Computed values

Ba2ZrSnO6 [Fm-3m] (-1.5% uniaxial strain along [111]) was studied in PBE, where its volume equals 14.7 Å³/atom. Within PET-OMAD-S (machine-learned potential), Si7C [P-43m] is found to have a volume of 17.2 Å³/atom. Si3GeSn2 [Imm2] (-1.5% uniaxial strain along [010]) was studied in GFN1-xTB (tight binding), where its volume equals 25.5 Å³/atom. Cs2TaNbO6 [Pmm2] was studied in PBE, where its volume equals 18.6 Å³/atom. Within PBEsol, WZr2TaSi4 [Pmmm] is found to have a volume of 16.1 Å³/atom. Within PBE+D3(BJ), TiSn3Se8 [P-3m1] (+2% uniaxial strain along [1-100]) is found to have a volume of 24.6 Å³/atom. Al4HfZrC5 [R3m] was studied in PBE, where its volume equals 12.0 Å³/atom. KCaCO3F [P-6m2] (-2% biaxial strain in the (0001) plane) was studied in PET-MAD-S 1.6 (machine-learned potential), where its volume equals 13.8 Å³/atom. In the lab, unstrained KCaCO3F (P-6m2) shows a volume of 14.32 Å³/atom (293 K, diffraction).